- ZnInAsSe in R3m, Ga substituting for Zn, 1 in 7: r²SCAN+D4 substitutional energy 1.3 eV
- AgCrY₂C in No. 123, point defect Zr_Y, 1 in 12: r²SCAN+rVV10 density of states within about 0.4 eV of the Fermi energy 0.397 states/eV per atom, electron spin polarization in an energy window around EF -3.82 %, net spin magnetization integrated over the cell 15.3 μB, maximum spin magnetic moment on a single atom 2.492 μB
- Ruddlesden-Popper TiSr₂O₄, point defect Lu_Sr, 1 in 10: HSE theoretical width of the largest electronic gap close to EF 3.377 eV, theoretical ε(lowest unoccupied) − ε(highest occupied) 0.000 eV [lab value: undoped TiSr2O4 (I4/mmm): band gap = 3.5 eV (powder, UV-Vis against BaSO4)]
- Nb₂NiS₄TeSe in No. 2: r²SCAN+D3(BJ) average distance from Te to its 3 nearest neighbors 2.708 angstrom
- CrV₅ in No. 65, (100) surface plane, 8.3 Å film: r²SCAN+rVV10 vacuum work function 4.8 eV
- IrCuS₂ in No. 11: GGA-PBEsol GH 31.36 GPa, modulus of elasticity (Hill average) 86.79 GPa, νH 0.384, longitudinal acoustic velocity (polycrystalline average) 4.730 km s⁻¹, polycrystalline transverse sound velocity 2.055 km s⁻¹
- ordered HfS₀.₄Se₁.₂Te₀.₄ in No. 156, neutral point defect Oᵢ, 45-atom cell: BEEF-vdW density of states within about 0.4 eV of the Fermi energy 0.204 states/eV per atom
- RuLaGe₃ in No. 107, (100) surface plane, 6.6 Å film: HSE vacuum work function 4.0 eV
- VTe₂ in No. 164, point defect Ti_V, 1 in 9: LDA (remark: doubtful) substitutional energy -1.3 eV
- Au₃Ca₂Sr in No. 123, (110) surface plane, 7.7 Å film: GGA-PBEsol (remark: doubtful) density of states within about 0.2 eV of the Fermi energy 0.717 states/eV per atom
- CuPdF₆ in No. 148, point defect Au_Cu, 1 in 4: BEEF-vdW (remark: doubtful: a missing or small moment may come from starting with too little spin, or none) density of states within about 0.4 eV of the Fermi energy 0.412 states/eV per atom, electron spin polarization in an energy window around EF -52.95 %, net spin magnetization integrated over the cell 2.619 μB
- GaZn₂Ca₃ in No. 164: GGA-PBEsol (remark: without LO-TO splitting) highest-frequency Γ mode without LO–TO splitting 196 cm-1
- AlGa₂PAs₂ in No. 44, (010) surface plane, 5.9 Å film: GGA-PBEsol E_surf 0.7 J/m2
- YKO₂ in No. 194, neutral point defect V_K, 32-atom cell: r²SCAN theoretical width of the largest electronic gap close to EF 4.671 eV, theoretical ε(lowest unoccupied) − ε(highest occupied) 0.000 eV
- Ti₃La₄O₁₂ in No. 148, point defect Sn_La (6-fold site), 1 in 8: r²SCAN a 5.538 angstrom, c lattice constant 26.22 angstrom, average distance from the dopant site to its 6 nearest neighbors 2.273 angstrom, volume change per atom -0.851 %
- LaPt2Ga in P63/mmc: r²SCAN density of states within about 0.2 eV of the Fermi energy 0.450 states/eV per atom